HSE06+D3 gives Ga2TeSe in R3m (+3% biaxial strain in the (0001) plane) a cell volume per atom of 29 Å³ per atom. PET-MAD-S 1.6+D3(BJ) (machine-learned potential) predicts that SnLiKS2 in C2/m (at 2 GPa) has a cell volume per atom of 23 Å³ per atom. PBEsol predicts that Ni5Ge in P-1 has an electronic density of states near the Fermi level (within about 0.4 eV) of 1.367 states/eV per atom, a degree of spin polarisation around EF of -12.45 %, a highest Γ-point phonon frequency of the simulation cell of 297.9 1/cm and a largest local spin magnetic moment μ_spin of 0.169 μ_B. HSE06 gives InGaAl2Sb3As in Cm a calculated band gap Eg of 1.2 eV. PET-MAD-S 1.6+D3(BJ) (machine-learned potential) predicts that weberite-type TaLa3O7 in Cmcm (-1% [010] uniaxial strain) has a cell volume per atom of 15 Å³ per atom. PET-OMat-S (machine-learned potential) gives B4AsP3 in P-43m an isotropic aggregate VP of 9.598 km/s, a polycrystalline transverse sound velocity of 6.267 km/s and an elastic Debye temperature θD of 886.4 K. MACE-MPA-0 (machine-learned potential) gives Hf2Ru in P-3m1 an E_f of -0.4 eV per atom. r2SCAN gives TaLaMg2O6 in R-3 a static dielectric constant ε0 of 43. LDA predicts that half-Heusler TiNiGe in F-43m has a calculated band gap Eg of 0.7 eV. LDA gives W2NiCoP4 in P-3m1 an electronic density of states near the Fermi level (within about 0.2 eV) of 0.309 states/eV per atom. PBEsol predicts that RuBaP in P4/nmm (constrained to the SrRuP lattice) has an electronic density of states near the Fermi level (within about 0.2 eV) of 0.778 states/eV per atom, a polarization-averaged intraband plasma energy of 3.039 eV, an ωp (basal plane) of 2.946 eV, an ωp ∥ c of 3.217 eV, a ⟨ρλ⟩ (orientational average) of 16.94 10⁻¹⁶ Ω m² and a basal-plane resistivity scaling figure of merit (ρ0λ) of 18.82 10⁻¹⁶ Ω m². PET-OMat-S+D3(BJ) (machine-learned potential) predicts that Sc2GeSe4 in R-3m has a Hill shear modulus of 14.29 GPa, a Young's modulus E in the Hill approximation of 37.50 GPa, a stiffness matrix element C11 of 79.70 GPa, a stiffness matrix element C12 of 27.39 GPa, a stiffness matrix element C13 of 12.55 GPa and a stiffness matrix element C33 of 48.46 GPa. r2SCAN gives Ir3Mg2Sb in P-3m1 a cell volume per atom of 15 Å³ per atom. TASK predicts that Al2GaInN4 in P-42m has a calculated band gap Eg of 3.1 eV. AM05 gives ordered Sn0.25Si0.25Ge0.5 in Pmn21 a cell volume per atom of 25 Å³ per atom. Experiment gives ZrRh (Pm-3m) a volume of 17.24 Å³/atom (diffraction). HSE06 predicts that ZrRh in Cmcm has a cell volume per atom of 18 Å³ per atom. MACE-MPA-0 (machine-learned potential) predicts that SnIn2Cu2Sb in P-4m2 has a bulk modulus K of 55 GPa. HSE06 gives Mo4NbW in P-3m1 (remark: doubtful) an electronic density of states near the Fermi level (within about 0.2 eV) of 0.433 states/eV per atom. HSE06+D3(BJ) gives Ti2ZrS3Se3 in P3m1 a cell volume per atom of 20 Å³ per atom. Experimentally, CdS (P63mc) has a bulk modulus of 62 GPa. LDA predicts that zinc-blende CdS in F-43m has a bulk modulus K of 64 GPa. LDA predicts that ZnCdSeTe in Cc has a lowest ω_opt(Γ) (< 0 if imaginary) of 45.85 1/cm. HISS predicts that PtSrO3 in Imma (+2% (100) biaxial strain, out-of-plane dimension fixed) has a calculated band gap Eg of 2.2 eV. r2SCAN predicts that CsNaHgS2 in I-4m2 (remark: doubtful) has a static dielectric constant ε0 of 15. SCAN0 gives Mg3BN3 in P63/mmc (uniaxial strain ∥ [1-100]: +3%, transverse dimensions constant) a calculated band gap Eg of 3.2 eV.